Simulation summary

compound	symmetry	case	method	V/N [Å3/atom]	measured
zinc-blende GaAs	F-43m	-	r2SCAN	22.7	volume 22.59 Å³/atom (diffraction)
Fe3NiB4	Pmn21	+1.5% biaxial strain in the (100) plane	PBEsol	7.8	-
Ni2Cu3	R-3m	+2% uniaxial strain along [0001]	MACE-MPA-0 (machine-learned potential)	11.6	-
SbSI	#62	+1.5% uniaxial deformation along [001]	PBE+D3(BJ)	29.0	unstrained SbSI (Pnma): volume 29.73 Å³/atom (diffraction)
In2NP	#115	-	MACE-MPA-0 (machine-learned potential)	20.5	-
face-centered cubic Co	-	+1% uniaxial deformation along [111]	LDA	10.1	unstrained Co (Fm-3m): volume 11.13 Å³/atom (291 K, diffraction)
GaBPAs	#160	-	MACE-MPA-0 (machine-learned potential)	17.2	-
Ru3Co	#25	-	r2SCAN	12.9	-
Pb2ZrSnO6	#160	-	revTPSS	14.4	-
TiNbCo4	#216	-	PBE	12.4	-
TiGe	#216	-	PW91	25.0	-
W2O3S3	#65	-	PBEsol	18.7	-
Li2InSn	#225	under 8 GPa	AM05	16.5	-
rhombohedral BaTiO3	-	-	r2SCAN	13.0	volume 12.85 Å³/atom (diffraction)
Li6NSb	#187	-	PBEsol	14.3	-
SiC	#187	-	non-SCC DFTB (tight binding)	11.6	SiC (R3m): volume 10.33 Å³/atom (diffraction)